Computed values

| Compound | Symmetry | Case | Theory | Result | measured |
|---|---|---|---|---|---|
| lanthanum gold iodide LaAu3I6 | R-3, rhombohedral | - | r2SCAN+rVV10 | formation energy from the elements -0.63 eV per atom | - |
| molybdenum cobalt boride MoCoB | Pnma, orthorhombic | compare: mixture | LDA against the same mixture | formation energy with respect to competing phases (LDA) -58 meV atom⁻¹ | - |
| rubidium lithium oxide RbLiO | Pnma, orthorhombic | - | HSE06 | computed lowest direct bandgap 3.85 eV; density ρ 3.53 g/cm³; energy above the convex hull of competing phases -5 meV atom⁻¹ | - |
| Ba2SnTe4 | I-42m | - | r2SCAN | density ρ 5.17 g/cm³; energy above the convex hull of competing phases 67 meV atom⁻¹; cohesive energy Ec 3.59 eV per atom | - |
| O2N2H4S | Fdd2, orthorhombic | - | PBE | computed bandgap 5.12 eV | - |
| lithium bismuth oxide Li8Bi2O7 | C2/m, monoclinic | - | r2SCAN | density ρ 4.83 g/cm³; cohesive energy Ec 3.92 eV per atom | - |
| lithium zinc hafnium oxide Li2ZnHfO4 | I-4, tetragonal | - | HSE06 | cell volume per atom 12.0 Å^3/atom | - |
| Cs2CdCl4 | Fd-3m | - | PBE | cell volume per atom 40.8 Å^3/atom | Cs2CdCl4 (I4/mmm): volume = 33.36 Å³/atom (diffraction) |
| palladium platinum silicide PdPtSi | I-4m2, tetragonal | - | PBE | compression modulus 183 GPa | - |
| rock-salt RbF | Fm-3m | - | r2SCAN | cell volume per atom 22.4 Å^3/atom | volume = 22.43 Å³/atom (diffraction) |
| ZrMnFePd5 intermetallic | I4mm, tetragonal | - | r2SCAN | computed bandgap 0.00 eV | - |
| nickel silver oxide Ni2Ag15O3 | P-3m1, trigonal | - | r2SCAN | cell volume per atom 15.3 Å^3/atom | - |
| O3-NaTiO2 | R-3m | - | PBE | largest atomic magnetic moment 0.17 μ_B; μ_0M_s 0.00 T; magnitude of the spin polarisation P at the Fermi energy 0.0 %; min(E_non-FM) − EFM -1 meV per magnetic atom | - |
| calcium manganese zinc antimonide CaMnZnSb2 | P-3m1, trigonal | - | r2SCAN | magnetic polarization (J = μ_0M) from r2SCAN 0.00 T | - |
| KPdAlBr6 | P-1 | - | r2SCAN+rVV10 | formation energy from the elements -1.12 eV per atom | - |
| beta-sodium lithium sulfate | P31c, trigonal | - | r2SCAN | optical dielectric constant calculated with r2SCAN 2.25 | - |
| K2PtI6 | Fm-3m | - | r2SCAN+rVV10 | cell volume per atom 38.0 Å^3/atom | K2PtI6 (P4/mnc): volume = 37.90 Å³/atom (diffraction) |
| B1 baria | - | - | HSE06 | computed bandgap 3.30 eV | band gap = 4.0 eV (rocksalt) |
| CsTlTa2S6 | P3m1 | - | r2SCAN | density ρ 5.48 g/cm³; energy above the convex hull of competing phases 51 meV atom⁻¹; cohesive energy Ec 4.76 eV per atom | - |
| lanthanum uranium selenide LaUSe5 | Pmmn, orthorhombic | - | r2SCAN | cell volume per atom 24.3 Å^3/atom | - |
| ScRu2Be intermetallic | Fm-3m, cubic | - | r2SCAN | total magnetic moment per atom 0.00 μ_B/atom | - |
| CsHgCl3 | P4/mmm | - | r2SCAN+rVV10 | formation energy from the elements -1.49 eV per atom | - |
| Li2PdPb intermetallic | F-43m, cubic | - | r2SCAN | formation energy from the elements -0.47 eV per atom | - |
| K2LiCuTe2 | P-4m2 | - | HSE06 | computed bandgap 2.23 eV | - |
| MgNi8 | I4/mmm | double counting: fixed, kelvin: 600 | PBEsol+DMFT at 600 K with a fixed double counting, paramagnetic | charge gap of the paramagnetic DMFT solution 0.0 eV; DMFT mass enhancement 2.0; DMFT electronic specific heat coefficient per formula unit 101.6 mJ/(mol K²); maximum single-axis long-lived local moment of the paramagnetic phase from DMFT 0.3 μ_B; maximum DMFT instantaneous local moment √⟨m_z²⟩ 1.02 μ_B | - |
| zirconium nickel phosphide ZrNiP | P63/mmc, hexagonal | wavelength: 633, thickness: 10 | r2SCAN, from the optical spectrum | free-carrier plasma frequency ωp 4.20 eV | - |
| radium bismuth tantalum oxide Ra2BiTaO6 | R-3m, rhombohedral | - | HSE06 | formation energy from the elements -2.48 eV per atom | - |
| HS2O4F3 | P-1, triclinic | - | r2SCAN+D4 | total magnetic moment per atom 0.00 μ_B/atom | - |
| GdKGeS4 | P21, monoclinic | - | PBE | cell volume per atom 26.7 Å^3/atom | - |
| Ca3GeO | Pnma, orthorhombic | - | r2SCAN | density ρ 3.32 g/cm³; energy above the convex hull of competing phases -21 meV atom⁻¹; cohesive energy Ec 4.34 eV per atom | - |
| sodium palladium selenide Na2PdSe2 | Cmc21, orthorhombic | - | r2SCAN | total magnetic moment per atom 0.00 μ_B/atom | - |
| TiAl3-type Pd3V | - | (001) facet | r2SCAN | surface energy σ 1.97 J/m² | - |